Calculated properties

crystal  symmetry  system  experimental value  functional  volume [Å3/atom]
TaNb3C2P2  P3m1  -  -  PET-OMat-S (machine-learned potential)  13.8
NbMo2  Cmme  -  -  r2SCAN+SOC  16.4
Mg3SnS2Te2  P3m1  at 6 GPa  -  PBEsol  25.9
Ba3Ca  P4/mmm  -  -  PBEsol  53.4
Hf6PtAl2  P-62m  at 2 GPa  -  OFR2  19.4
NaCl-type lithium hydride  -  -  volume = 8.16 Å³/atom (diffraction)  PET-OMAD-S (machine-learned potential)  7.8
TiPt2Ni  P4/mmm  -  -  SevenNet-l3i5 (machine-learned potential)  14.3
ZrNbC2  R-3m  -  -  PBEsol  11.8
Ba2CoAuN  P4/mmm  -  -  r²SCAN  23.4
ZrAuCuIn  F-43m  -  -  rSCAN  18.0
HfZrGa2  Amm2  -  -  LDA  18.1
zirconium trisulphide (ZrS3)  P2_1/m  -1% uniaxial strain along [100]  -  PET-OMat-S+D3(BJ) (machine-learned potential)  20.0
ferroelectric lithium metatantalate  R3c  +4.5% biaxial strain in the (0001) plane  unstrained LiTaO3 (R3c): volume = 10.56 Å³/atom (diffraction)  vdW-DF-cx  11.3
NiCuAl2  P3m1  -  -  PBEsol  13.1
Sc2TeSeH2  P-6m2  -  -  PET-OMat-S (machine-learned potential)  15.4
Fr3CsPt2H4  Amm2  -  -  r²SCAN  27.4
BaMgSe2  P4/mmm  -  -  PET-OMAD-S (machine-learned potential)  29.3
YSc2InN4  P4/mmm  -  -  r²SCAN  12.7
K2HgTe2  I4/mmm  -  -  r²SCAN  46.2
CdMg3ZnSTe4  Cm  -  -  HSE06  30.8
Y3Au2In  P4/mmm  -2% biaxial strain in the (100) plane  -  HSE06  23.8
AlCo2Ga  Fm-3m  -  -  TPSS  11.4
BaAu5Zn  I-4m2  -  -  PET-OMat-S (machine-learned potential)  21.1
LaBN2  R-3m  -0.75% biaxial strain in the (10-10) plane  unstrained LaBN2 (P-1): volume = 12.64 Å³/atom (diffraction)  PET-MAD-S 1.6 (machine-learned potential)  16.5